Relaxed structures from a DFT study of Li on Ta's site in Ta3N5 (Cmcm)

They can include metastable forms and reference structures, such as a clean host or a free molecule. Learned potentials proposed many of the starting structures, and made any amorphous part.

A periodic cell (LiN50Ta29, charge +2), relaxed in r2SCAN with forces of up to 0.98 eV/Å left:
80
Lattice="0 -10.2616 0 0 0 10.2984 -9.6807 -5.1308 0" pbc="T T T"
Ta -3.882 -11.635 0.622
Ta -5.826 -6.526 0.637
Ta -1.987 -6.518 0.623
Ta -7.704 -11.692 0.687
Ta -0.032 -1.341 0.659
N -5.795 -12.264 0.794
N -7.788 -7.137 0.76
N -3.9 -7.126 0.754
N -0.015 -7.109 0.756
N -1.945 -1.983 0.779
N -3.858 -9.805 1.236
N -5.829 -4.675 1.225
N -7.716 -9.824 1.254
N -0.058 -9.789 1.269
N -1.995 -4.663 1.254
Ta -0.052 -8.159 2.528
N -5.819 -7.604 2.548
N -7.737 -12.717 2.563
Ta -7.702 -8.297 2.577
Ta -3.893 -8.279 2.578
N -1.975 -7.581 2.563
Ta -5.809 -3.163 2.617
Ta -2.014 -3.156 2.593
N -3.887 -2.469 2.614
N 0 -2.416 2.602
N -7.77 -9.811 3.925
N -3.937 -9.795 3.937
N -5.758 -4.711 3.913
N -9.368 -14.865 4.034
N -1.942 -4.614 3.979
N -0.035 -7.045 4.279
N -7.713 -7.22 4.381
N -3.888 -7.13 4.371
Ta -9.657 -6.619 4.359
N -1.924 -1.856 4.388
N -5.842 -12.305 4.452
Ta -7.798 -11.652 4.47
Ta -3.903 -11.616 4.548
Ta -5.779 -6.547 4.549
Ta -1.921 -6.537 4.594
N -8.629 -4.632 5.139
N -7.88 -13.875 5.528
Ta -7.74 -8.902 5.786
Ta -3.857 -8.884 5.796
Ta -5.728 -3.82 5.783
Ta -1.906 -3.743 5.786
N -5.839 -8.342 5.938
N -2.021 -8.187 5.946
N -9.664 -8.018 5.936
N -3.837 -3.218 5.925
Li -0.163 -8.338 5.972
N -7.822 -10.855 6.329
N -3.862 -10.769 6.383
N -5.769 -5.668 6.38
N -1.826 -5.561 6.42
N -5.899 -12.996 7.622
Ta -3.904 -12.287 7.73
Ta -1.935 -7.158 7.706
Ta -7.777 -12.171 7.843
N -7.751 -7.92 7.771
N -3.913 -7.862 7.773
Ta -5.815 -7.19 7.753
N -1.962 -2.665 7.768
N -9.661 -12.847 7.853
Ta -0.012 -2.157 7.961
N -9.674 -5.631 9.007
N -7.697 -10.758 9.119
N -3.917 -10.77 9.085
N -5.873 -5.651 9.08
N -2.035 -5.618 9.099
N -1.95 -8.306 9.547
N -3.931 -3.182 9.519
N -7.744 -13.435 9.605
Ta -0.02 -8.848 9.633
N -5.819 -8.324 9.586
N -0.031 -3.244 9.564
Ta -7.705 -8.904 9.745
Ta -3.879 -8.906 9.679
Ta -5.85 -3.813 9.697
Ta -2.04 -3.797 9.706

A periodic cell (LiN50Ta29, charge +4), relaxed in r2SCAN with forces of up to 0.16 eV/Å left:
80
Lattice="0 -10.2616 0 0 0 10.2984 -9.6807 -5.1308 0" pbc="T T T"
Ta -7.742 -11.526 0.531
Ta -9.639 -6.529 0.547
Ta -3.882 -11.615 0.595
Ta -5.765 -6.464 0.591
Ta -1.918 -6.478 0.642
N -9.653 -12.211 0.724
N -7.703 -7.062 0.724
N -1.934 -1.937 0.718
N -5.852 -12.18 0.794
N -3.836 -7.061 0.801
N -9.587 -14.932 1.186
N -7.772 -9.706 1.185
N -3.876 -9.744 1.197
N -5.833 -4.614 1.215
N -1.889 -4.617 1.185
Ta -9.644 -13.487 2.366
Ta -3.891 -8.269 2.548
Ta -5.81 -3.095 2.521
Ta -1.962 -3.1 2.508
N -3.881 -2.414 2.543
N -0.008 -2.339 2.52
Ta -7.749 -8.244 2.557
N -5.786 -7.582 2.605
N -1.827 -7.498 2.617
N -7.854 -12.709 2.779
N -7.851 -9.73 3.915
N -3.749 -9.725 3.94
N -2.081 -4.657 3.856
N -5.749 -4.581 3.922
N -0.417 -9.576 4.073
N -1.943 -2.074 4.345
N -5.729 -12.102 4.35
N -7.776 -6.961 4.352
Ta -2.07 -6.468 4.397
Ta -0.037 -1.35 4.433
Ta -3.782 -11.583 4.504
N -3.863 -7.062 4.477
Ta -5.858 -6.409 4.486
Ta -7.532 -11.666 4.559
N -1.076 -8.874 5.012
Ta -7.824 -8.849 5.716
Ta -1.933 -3.769 5.734
N -7.71 -13.238 5.836
Ta -4.052 -8.881 5.824
Ta -5.811 -3.704 5.791
N -0.032 -2.958 5.84
N -5.865 -8.322 5.876
N -3.845 -3.164 5.884
N -1.236 -9.475 6.164
N -1.686 -5.755 6.228
N -0.633 -0.422 6.23
N -5.934 -5.572 6.345
N -3.975 -10.746 6.353
N -7.787 -10.638 6.383
Li -8.844 -14.541 6.747
N -3.748 -7.797 7.548
N -5.786 -12.95 7.706
Ta -3.877 -12.266 7.699
Ta -7.731 -12.168 7.652
N -7.757 -7.695 7.692
Ta -5.806 -7.084 7.711
N -1.95 -2.769 7.692
Ta -0.071 -1.936 7.72
N -9.631 -12.796 7.847
Ta -1.831 -6.998 7.819
N -9.604 -5.522 8.965
N -7.69 -10.655 9.061
N -3.831 -10.718 9.051
N -5.734 -5.578 9.056
N -1.93 -5.562 9.065
N -7.702 -13.361 9.508
N -9.678 -8.188 9.483
N -5.749 -8.233 9.471
Ta -9.635 -13.916 9.571
Ta -7.703 -8.79 9.622
N -1.925 -8.253 9.556
N -3.879 -3.105 9.554
Ta -3.824 -8.884 9.655
Ta -5.818 -3.721 9.655
Ta -1.96 -3.684 9.668

A periodic cell (LiN50Ta29, charge -3, atomic moments summing to 0.7 μB), relaxed in r2SCAN with forces of up to 0.17 eV/Å left:
80
Lattice="0 -10.2616 0 0 0 10.2984 -9.6807 -5.1308 0" pbc="T T T"
Ta -7.727 -11.634 0.6
Ta -3.854 -11.635 0.624
Ta -9.676 -6.499 0.626
Ta -5.816 -6.504 0.624
Ta -1.941 -6.503 0.601
N 0 -7.08 0.723
N -5.792 -12.233 0.752
N -7.748 -7.094 0.771
N -3.886 -7.102 0.753
N -1.932 -1.966 0.768
N -7.747 -9.788 1.225
N -3.891 -9.783 1.23
N -0.002 -9.776 1.243
N -5.795 -4.651 1.229
N -1.942 -4.658 1.223
N -0.003 -2.505 2.544
N -7.718 -12.68 2.557
Ta -7.773 -8.269 2.587
Ta -3.897 -8.242 2.574
Ta -0.011 -8.185 2.577
N -5.82 -7.568 2.567
N -1.964 -7.554 2.558
Ta -5.805 -3.11 2.578
Ta -1.93 -3.138 2.586
N -3.863 -2.429 2.568
N -9.676 -14.953 3.705
N -7.718 -9.799 3.936
N -3.869 -9.778 3.921
N -1.959 -4.668 3.933
N -5.804 -4.647 3.921
N 0 -7.056 4.3
N -5.786 -12.233 4.373
N -7.754 -7.093 4.375
N -3.895 -7.096 4.37
N -1.928 -1.966 4.38
Ta -3.851 -11.624 4.543
Ta -5.827 -6.492 4.545
Ta -7.762 -11.706 4.575
Ta -1.919 -6.575 4.576
Ta -9.678 -6.423 4.598
Ta -7.752 -8.918 5.743
Ta -1.923 -3.786 5.737
Ta -3.848 -8.866 5.772
Li -0.001 -8.83 5.826
Ta -5.828 -3.732 5.774
N -7.689 -13.356 5.919
N -9.677 -8.381 5.919
N -5.812 -8.282 5.912
N -1.988 -8.224 5.92
N -3.86 -3.153 5.916
N -9.68 -5.681 6.332
N -7.743 -10.742 6.398
N -3.853 -10.741 6.377
N -5.828 -5.609 6.376
N -1.93 -5.611 6.396
N -5.775 -12.981 7.749
Ta -7.76 -12.325 7.673
Ta -3.847 -12.284 7.717
N -7.748 -7.825 7.734
Ta -5.816 -7.153 7.718
Ta -1.902 -7.195 7.674
Ta -9.672 -7.095 7.673
N -1.924 -2.689 7.735
N -3.901 -7.852 7.755
N -9.677 -12.86 7.88
N -7.708 -10.746 9.07
N -3.874 -10.745 9.074
N -9.674 -5.607 9.087
N -5.799 -5.615 9.073
N -1.965 -5.617 9.069
N -7.718 -13.439 9.555
Ta -0.005 -8.861 9.647
N -9.68 -8.295 9.558
N -5.827 -8.288 9.552
N -1.959 -8.314 9.552
N -3.853 -3.157 9.551
Ta -7.763 -8.904 9.665
Ta -3.891 -8.89 9.67
Ta -5.799 -3.759 9.671
Ta -1.928 -3.774 9.662

A periodic cell (LiN50Ta29, charge -1, atomic moments summing to 0.7 μB), relaxed in r2SCAN with forces of up to 0.75 eV/Å left:
80
Lattice="0 -10.2616 0 0 0 10.2984 -9.6807 -5.1308 0" pbc="T T T"
Ta -7.7 -11.656 0.596
Ta -3.848 -11.637 0.641
Ta -9.668 -6.668 0.6
Ta -5.808 -6.506 0.632
Ta -1.959 -6.522 0.599
N -9.676 -12.361 0.701
N -5.789 -12.236 0.757
N -7.726 -7.115 0.795
N -3.877 -7.109 0.759
N -1.94 -1.989 0.787
N -7.755 -9.816 1.225
N -3.878 -9.784 1.237
N -5.795 -4.652 1.234
N -1.924 -4.684 1.224
N -9.672 -15.188 1.857
N -9.678 -7.738 2.548
N -7.719 -12.664 2.574
Ta -7.758 -8.297 2.597
Ta -3.899 -8.241 2.588
Ta -0.002 -8.096 2.613
N -5.803 -7.573 2.576
N -1.949 -7.525 2.576
Ta -1.929 -3.166 2.595
Ta -5.791 -3.109 2.59
N -3.867 -2.436 2.577
N -9.671 -15.169 3.229
N -3.865 -9.778 3.926
N -5.793 -4.646 3.926
N -7.705 -9.801 3.957
N -1.956 -4.67 3.954
N -9.674 -12.212 4.356
N -5.782 -12.232 4.384
N -7.746 -7.083 4.364
N -3.888 -7.099 4.381
N -1.922 -1.956 4.37
Ta -3.852 -11.621 4.542
Ta -5.814 -6.489 4.543
Ta -7.749 -11.704 4.588
Ta -1.919 -6.573 4.584
Ta -9.672 -6.526 4.654
Ta -1.934 -3.779 5.747
Ta -7.73 -8.913 5.753
Ta -3.853 -8.871 5.775
Ta -5.808 -3.737 5.777
N -7.672 -13.36 5.929
N -9.67 -8.286 5.886
N -5.818 -8.282 5.924
N -1.991 -8.226 5.929
N -3.841 -3.154 5.927
Li -9.665 -13.869 5.976
N -9.667 -5.618 6.308
N -7.731 -10.73 6.412
N -3.845 -10.739 6.379
N -5.823 -5.608 6.378
N -1.938 -5.597 6.41
Ta -7.681 -12.312 7.656
Ta -3.82 -12.265 7.727
N -7.776 -7.794 7.747
Ta -1.974 -7.179 7.654
Ta -5.832 -7.138 7.724
Ta -9.664 -7.001 7.678
N -1.884 -2.657 7.749
N -5.75 -12.959 7.752
N -9.672 -12.859 7.824
N -3.913 -7.835 7.757
N -7.694 -10.757 9.078
N -3.866 -10.75 9.086
N -5.787 -5.62 9.082
N -1.967 -5.628 9.077
N -9.672 -5.554 9.243
N -7.7 -13.453 9.538
Ta -0.001 -8.723 9.469
N -1.967 -8.324 9.534
N -3.841 -3.166 9.55
N -9.671 -8.289 9.598
N -5.827 -8.293 9.55
Ta -7.74 -8.924 9.673
Ta -3.898 -8.901 9.681
Ta -5.779 -3.771 9.68
Ta -1.938 -3.791 9.667

A periodic cell (LiN50Ta29, charge +1, atomic moments summing to 0.7 μB), relaxed in r2SCAN with forces of up to 0.30 eV/Å left:
80
Lattice="0 -10.2616 0 0 0 10.2984 -9.6807 -5.1308 0" pbc="T T T"
Ta -3.882 -11.64 0.614
Ta -5.825 -6.533 0.638
Ta -1.973 -6.527 0.639
Ta -7.718 -11.703 0.673
Ta -0.026 -1.348 0.654
N -5.797 -12.27 0.782
N -7.785 -7.142 0.754
N -3.896 -7.127 0.756
N -0.015 -7.131 0.759
N -1.945 -1.986 0.772
N -7.724 -9.834 1.247
N -3.863 -9.809 1.237
N -5.833 -4.679 1.222
N -0.066 -9.801 1.264
N -1.977 -4.667 1.256
N -5.818 -7.613 2.546
N -7.735 -12.706 2.558
Ta -7.71 -8.301 2.57
Ta -3.886 -8.279 2.58
Ta -0.031 -8.2 2.581
N -1.966 -7.58 2.57
N -9.676 -7.535 2.595
Ta -5.809 -3.155 2.61
Ta -2.002 -3.145 2.6
N -3.883 -2.467 2.607
N -7.787 -9.815 3.927
N -3.917 -9.793 3.939
N -5.749 -4.708 3.905
N -9.341 -14.854 4.035
N -1.942 -4.611 3.969
N -0.032 -7.038 4.289
N -5.834 -12.288 4.43
N -7.71 -7.209 4.365
N -3.886 -7.121 4.367
Ta -9.631 -6.56 4.351
N -1.913 -1.861 4.375
Ta -7.794 -11.662 4.498
Ta -5.782 -6.539 4.542
Ta -3.894 -11.627 4.552
Ta -1.92 -6.526 4.593
N -8.678 -4.607 5.253
N -7.854 -13.808 5.604
Ta -7.749 -8.893 5.774
Ta -3.857 -8.882 5.787
Ta -5.803 -3.826 5.774
Ta -1.918 -3.723 5.778
N -5.841 -8.338 5.93
N -2.026 -8.183 5.946
N -9.664 -7.995 5.933
N -3.843 -3.191 5.912
Li -0.15 -8.34 5.977
N -7.806 -10.829 6.345
N -3.867 -10.762 6.387
N -5.786 -5.671 6.376
N -1.835 -5.553 6.418
N -5.883 -13.005 7.638
Ta -3.906 -12.298 7.712
Ta -1.941 -7.154 7.705
Ta -7.787 -12.218 7.804
N -7.75 -7.924 7.771
N -3.916 -7.859 7.774
Ta -5.815 -7.195 7.753
N -1.96 -2.671 7.764
N 0 -7.714 7.867
Ta -0.009 -2.155 7.953
N -9.677 -5.634 9.003
N -7.71 -10.778 9.098
N -3.911 -10.775 9.082
N -5.862 -5.656 9.078
N -2.034 -5.624 9.105
N -1.959 -8.312 9.549
N -3.925 -3.188 9.52
N -7.748 -13.448 9.591
Ta -0.03 -8.85 9.644
N -5.821 -8.333 9.583
N -0.027 -3.253 9.555
Ta -7.708 -8.933 9.726
Ta -3.882 -8.915 9.681
Ta -5.847 -3.812 9.69
Ta -2.034 -3.806 9.711

A periodic cell (LiN50Ta29, charge +3, atomic moments summing to 0.7 μB), relaxed in r2SCAN with forces of up to 0.38 eV/Å left:
80
Lattice="0 -10.2616 0 0 0 10.2984 -9.6807 -5.1308 0" pbc="T T T"
Ta -7.689 -11.645 0.603
Ta -3.857 -11.646 0.626
Ta -5.784 -6.495 0.629
Ta -9.627 -6.472 0.652
Ta -1.982 -6.549 0.694
N -5.788 -12.252 0.762
N -9.668 -12.242 0.769
N -7.724 -7.115 0.775
N -3.882 -7.127 0.789
N -1.89 -1.994 0.765
N -7.674 -9.8 1.242
N -3.85 -9.801 1.225
N -5.826 -4.664 1.234
N -9.624 -14.929 1.287
N -2.011 -4.676 1.25
Ta -9.65 -13.302 2.496
N -7.724 -12.723 2.584
Ta -7.648 -8.315 2.576
Ta -3.875 -8.308 2.62
N -9.664 -7.604 2.579
N -5.775 -7.605 2.607
N -1.95 -7.573 2.555
Ta -5.817 -3.145 2.584
Ta -2.016 -3.144 2.553
N -3.879 -2.456 2.562
N -3.912 -9.835 3.926
N -5.726 -4.667 3.931
N -1.882 -4.641 3.91
N -7.732 -9.764 3.976
N -0.293 -9.812 4.102
N -0.004 -7.096 4.308
Ta -9.652 -6.714 4.319
N -5.806 -12.27 4.393
N -7.719 -7.015 4.378
Ta -1.885 -6.446 4.439
N -1.97 -2.067 4.393
Ta -3.901 -11.676 4.54
N -3.812 -7.184 4.478
Ta -5.752 -6.479 4.543
Ta -7.771 -11.691 4.58
N -1.05 -9.75 5.135
N -1.747 -8.849 5.624
Ta -7.786 -8.899 5.783
Ta -4.021 -8.935 5.802
Ta -5.833 -3.749 5.804
Ta -1.952 -3.749 5.804
N -7.672 -13.341 5.946
N -5.857 -8.377 5.928
N -9.679 -8.029 5.926
N -3.841 -3.211 5.938
Li -9.524 -13.423 5.98
N -1.883 -5.713 6.314
N -3.915 -10.794 6.383
N -7.874 -10.717 6.413
N -5.825 -5.647 6.373
N -3.77 -7.854 7.606
Ta -7.728 -12.292 7.701
Ta -3.859 -12.303 7.74
Ta -5.764 -7.14 7.744
N -5.769 -12.991 7.762
N -7.707 -7.806 7.768
N -0.023 -7.716 7.847
N -1.92 -2.759 7.752
Ta -1.892 -7.003 7.855
Ta -9.649 -7.277 7.965
N -9.676 -5.623 9.011
N -3.804 -10.773 9.083
N -7.636 -10.748 9.095
N -5.754 -5.634 9.084
N -1.933 -5.6 9.124
N -7.733 -13.433 9.544
N -5.738 -8.307 9.518
Ta -9.672 -13.975 9.614
N -9.642 -8.361 9.564
N -1.932 -8.284 9.607
N -3.864 -3.18 9.578
Ta -7.633 -8.921 9.691
Ta -3.826 -8.932 9.698
Ta -5.81 -3.771 9.681
Ta -1.986 -3.747 9.75

A periodic cell (LiN100Ta59, charge -4), relaxed in r2SCAN with forces of up to 0.11 eV/Å left:
160
Lattice="5.8084 -5.1308 10.2984 5.8084 -5.1308 -10.2984 13.553 5.1308 0" pbc="T T T"
Ta 15.495 -1.347 -9.678
N 13.564 -1.967 -9.543
N 5.807 -4.68 -9.113
Ta 9.671 -3.063 -7.724
Ta 13.558 -3.098 -7.724
N 11.636 -2.391 -7.724
N 15.491 -2.419 -7.724
N 9.669 -4.639 -6.383
N 13.552 -4.642 -6.379
N 15.499 0.493 -6.381
N 5.806 -4.681 -6.331
N 9.713 -1.981 -5.876
N 13.563 -1.967 -5.905
N 17.42 -1.977 -5.907
N 21.303 -1.974 -5.908
Ta 9.68 -6.482 -5.765
Ta 7.696 -1.405 -5.845
Ta 11.615 -1.368 -5.761
Ta 15.493 -1.347 -5.769
Ta 19.362 -1.34 -5.759
Ta 5.807 -3.759 -4.65
Ta 13.56 -3.759 -4.532
Ta 17.428 -3.761 -4.535
Ta 9.681 -3.748 -4.542
Ta 15.486 1.391 -4.541
N 3.867 -3.154 -4.398
N 7.75 -3.154 -4.4
N 11.63 -3.161 -4.379
N 15.493 -3.162 -4.386
N 19.361 -3.19 -4.373
N 13.54 1.97 -4.383
N 9.694 -5.608 -3.931
N 13.557 -5.608 -3.927
N 7.799 -0.479 -3.909
N 11.625 -0.479 -3.916
N 15.481 -0.477 -3.926
N 19.364 -0.481 -3.894
N 11.619 -7.792 -2.599
Ta 9.696 -7.138 -2.552
N 9.684 -2.7 -2.58
N 13.557 -2.692 -2.577
N 17.419 -2.698 -2.578
N 21.298 -2.703 -2.574
Ta 3.888 -2.007 -2.596
Ta 7.741 -2.014 -2.6
Ta 11.617 -2.027 -2.568
Ta 15.488 -2.012 -2.578
Ta 19.365 -2.009 -2.598
N 11.611 2.433 -2.571
N 15.49 2.428 -2.575
Ta 13.556 3.122 -2.55
Ta 13.55 -7.145 -2.547
N 5.811 -2.661 -2.549
N 9.627 -5.609 -1.241
N 13.609 -5.61 -1.239
N 17.434 -5.61 -1.233
N 21.29 -5.608 -1.223
N 3.885 -0.477 -1.217
N 7.75 -0.477 -1.221
N 11.612 -0.485 -1.225
N 15.496 -0.479 -1.226
N 19.35 -0.474 -1.223
N 9.675 -8.285 -0.751
N 3.872 -3.16 -0.758
N 7.749 -3.155 -0.755
N 11.619 -3.171 -0.761
N 15.488 -3.157 -0.763
N 19.349 -3.161 -0.766
N 13.553 1.942 -0.775
N 9.684 1.969 -0.762
N 13.557 -8.286 -0.748
Ta 5.81 -3.751 -0.635
Ta 9.673 -3.794 -0.621
Ta 13.559 -3.796 -0.616
Ta 17.427 -3.759 -0.621
Ta 21.293 -3.739 -0.609
Ta 7.751 1.372 -0.617
Ta 11.619 1.37 -0.614
Ta 15.497 1.378 -0.619
Ta 11.615 -8.891 -0.496
N 11.616 -7.001 0.628
Ta 17.424 -6.499 0.613
Ta 3.872 -1.351 0.617
Ta 7.75 -1.367 0.612
Ta 11.615 -1.372 0.616
Ta 15.484 -1.365 0.614
Ta 19.362 -1.36 0.613
Ta 13.554 3.794 0.61
N 15.522 -7.112 0.726
Ta 9.726 -6.534 0.697
Ta 13.505 -6.536 0.698
N 21.264 -1.982 0.723
N 5.809 -1.956 0.761
N 9.682 -1.952 0.765
N 13.552 -1.953 0.764
N 17.416 -1.97 0.757
N 11.613 3.155 0.758
N 15.494 3.157 0.759
N 5.809 -4.636 1.226
N 9.689 -4.633 1.223
N 13.545 -4.634 1.224
N 17.427 -4.643 1.226
N 21.308 -4.637 1.232
N 3.861 0.492 1.234
N 7.743 0.489 1.23
N 11.61 0.481 1.228
N 15.495 0.484 1.227
Li 11.619 -8.273 2.582
N 9.571 -7.399 2.575
N 13.66 -7.403 2.575
Ta 5.802 -3.109 2.575
Ta 9.678 -3.116 2.575
Ta 13.548 -3.114 2.575
Ta 17.425 -3.103 2.575
Ta 21.304 -3.061 2.574
N 3.876 -2.428 2.575
N 7.745 -2.427 2.575
N 11.617 -2.423 2.575
N 15.487 -2.427 2.575
N 19.343 -2.393 2.575
Ta 11.626 2.026 2.575
Ta 15.479 2.027 2.574
N 13.553 2.668 2.574
N 5.809 -4.637 3.925
N 9.689 -4.633 3.926
N 13.546 -4.634 3.926
N 17.427 -4.643 3.924
N 11.611 0.481 3.922
N 15.495 0.484 3.922
N 5.809 -1.956 4.389
N 9.681 -1.952 4.385
N 13.552 -1.952 4.385
N 17.416 -1.97 4.393
N 21.265 -1.982 4.426
N 11.616 -7.003 4.518
Ta 9.726 -6.534 4.453
Ta 7.749 -1.367 4.538
Ta 11.614 -1.372 4.535
Ta 15.483 -1.365 4.536
Ta 19.361 -1.36 4.537
Ta 5.81 -3.751 5.785
Ta 9.674 -3.794 5.77
Ta 13.56 -3.796 5.766
Ta 17.428 -3.759 5.77
Ta 15.497 1.378 5.769
N 3.872 -3.16 5.908
N 7.749 -3.154 5.906
N 11.62 -3.171 5.911
N 15.488 -3.156 5.913
N 9.628 -5.609 6.389
N 11.612 -0.485 6.375
N 15.495 -0.479 6.377
N 19.35 -0.474 6.373
N 9.684 -2.7 7.73
N 13.557 -2.692 7.727
Ta 11.617 -2.027 7.719
Ta 15.488 -2.013 7.729
N 19.363 -0.481 9.043
N 11.63 -3.161 9.529
Ta 9.68 -3.748 9.691

A periodic cell (LiN100Ta59, charge -2), relaxed in r2SCAN with forces of up to 0.23 eV/Å left:
160
Lattice="5.8084 -5.1308 10.2984 5.8084 -5.1308 -10.2984 13.553 5.1308 0" pbc="T T T"
Ta 15.496 -1.362 -9.668
N 13.554 -1.98 -9.549
N 5.802 -5.064 -8.376
Ta 9.676 -3.073 -7.726
Ta 13.557 -3.102 -7.725
N 11.624 -2.387 -7.725
N 15.464 -2.405 -7.725
N 5.8 -5.057 -7.046
N 13.551 -4.651 -6.382
N 9.673 -4.641 -6.385
N 15.486 0.494 -6.375
N 9.699 -1.981 -5.873
N 13.553 -1.98 -5.902
N 17.407 -1.995 -5.92
N 21.31 -1.992 -5.921
Ta 9.669 -6.492 -5.787
N 5.799 -2.058 -5.79
Ta 7.708 -1.432 -5.849
Ta 11.619 -1.371 -5.764
Ta 15.495 -1.364 -5.782
Ta 19.357 -1.325 -5.773
Ta 17.428 -3.756 -4.554
Ta 9.703 -3.753 -4.548
Ta 13.565 -3.758 -4.54
Ta 15.46 1.376 -4.536
Ta 5.801 -3.588 -4.378
N 3.826 -3.171 -4.369
N 7.778 -3.173 -4.377
N 11.634 -3.163 -4.377
N 15.491 -3.162 -4.385
N 19.357 -3.156 -4.402
N 13.532 1.995 -4.345
N 19.348 -0.408 -4.022
N 9.694 -5.611 -3.937
N 13.582 -5.615 -3.936
N 7.79 -0.496 -3.919
N 11.626 -0.482 -3.917
N 15.456 -0.48 -3.926
N 11.618 -7.799 -2.554
Ta 9.616 -7.111 -2.58
Ta 13.626 -7.123 -2.572
N 5.808 -2.669 -2.603
N 9.703 -2.69 -2.568
N 13.559 -2.708 -2.573
N 17.419 -2.677 -2.588
N 21.266 -2.659 -2.597
Ta 3.807 -1.978 -2.572
Ta 7.815 -1.993 -2.581
Ta 11.641 -2.018 -2.56
Ta 15.48 -2.006 -2.578
Ta 19.337 -1.969 -2.598
N 11.611 2.455 -2.562
N 15.457 2.472 -2.554
Ta 13.528 3.164 -2.546
N 9.625 -5.62 -1.233
N 13.602 -5.628 -1.234
N 17.436 -5.613 -1.234
N 21.265 -5.612 -1.226
N 3.887 -0.479 -1.216
N 7.773 -0.484 -1.218
N 11.64 -0.488 -1.222
N 15.473 -0.48 -1.224
N 19.339 -0.459 -1.249
Ta 11.611 -8.72 -0.781
N 9.635 -8.303 -0.785
N 13.586 -8.305 -0.776
N 3.874 -3.162 -0.775
N 7.741 -3.168 -0.77
N 11.619 -3.186 -0.763
N 15.486 -3.171 -0.766
N 19.34 -3.139 -0.805
N 9.683 1.97 -0.766
N 13.548 1.977 -0.746
Ta 5.804 -3.75 -0.589
Ta 9.678 -3.802 -0.613
Ta 13.554 -3.808 -0.616
Ta 17.416 -3.765 -0.627
Ta 21.269 -3.756 -0.615
Ta 7.756 1.373 -0.612
Ta 11.622 1.375 -0.598
Ta 15.481 1.38 -0.597
N 11.609 -7.189 0.633
Ta 17.428 -6.501 0.613
Ta 3.861 -1.363 0.635
Ta 7.754 -1.372 0.621
Ta 11.615 -1.382 0.613
Ta 15.481 -1.376 0.609
Ta 19.354 -1.377 0.601
Ta 13.549 3.815 0.638
N 15.508 -7.112 0.719
Ta 9.706 -6.561 0.695
Ta 13.516 -6.563 0.699
N 21.266 -1.98 0.715
N 5.815 -1.971 0.758
N 9.682 -1.983 0.762
N 13.551 -1.979 0.768
N 17.418 -1.979 0.752
N 11.599 3.138 0.769
N 15.502 3.141 0.77
N 9.72 -4.67 1.225
N 13.507 -4.671 1.224
N 5.803 -4.648 1.219
N 17.436 -4.645 1.22
N 21.295 -4.635 1.225
N 3.866 0.489 1.231
N 7.742 0.48 1.23
N 11.572 0.463 1.224
N 15.524 0.466 1.224
Li 11.61 -8.102 2.574
N 9.564 -7.409 2.573
N 13.652 -7.417 2.572
Ta 5.801 -3.104 2.572
Ta 9.687 -3.133 2.571
Ta 13.543 -3.133 2.573
Ta 17.419 -3.111 2.574
Ta 21.291 -3.074 2.574
N 15.488 -2.455 2.573
N 3.896 -2.41 2.573
N 7.751 -2.439 2.573
N 11.615 -2.446 2.573
N 19.346 -2.381 2.574
Ta 11.627 2.006 2.574
Ta 15.465 2.008 2.574
N 13.549 2.486 2.574
N 9.718 -4.669 3.919
N 13.511 -4.671 3.922
N 5.803 -4.648 3.925
N 17.438 -4.645 3.928
N 11.573 0.462 3.923
N 15.523 0.465 3.923
Ta 9.705 -6.559 4.45
N 5.815 -1.97 4.388
N 9.682 -1.984 4.382
N 13.551 -1.979 4.378
N 17.419 -1.979 4.396
N 21.266 -1.979 4.431
Ta 7.754 -1.372 4.525
Ta 11.615 -1.382 4.533
Ta 15.481 -1.377 4.538
Ta 19.354 -1.376 4.549
Ta 5.807 -3.752 5.732
Ta 15.484 1.379 5.744
Ta 9.68 -3.802 5.756
Ta 13.555 -3.807 5.762
Ta 17.418 -3.764 5.774
N 3.876 -3.163 5.921
N 7.743 -3.169 5.915
N 11.62 -3.186 5.909
N 15.487 -3.172 5.914
N 9.627 -5.62 6.378
N 11.638 -0.488 6.368
N 15.475 -0.48 6.371
N 19.342 -0.458 6.398
N 9.703 -2.689 7.713
N 13.559 -2.707 7.72
Ta 11.641 -2.017 7.707
Ta 15.482 -2.007 7.725
N 19.348 -0.408 9.175
N 11.635 -3.163 9.523
Ta 9.704 -3.751 9.694
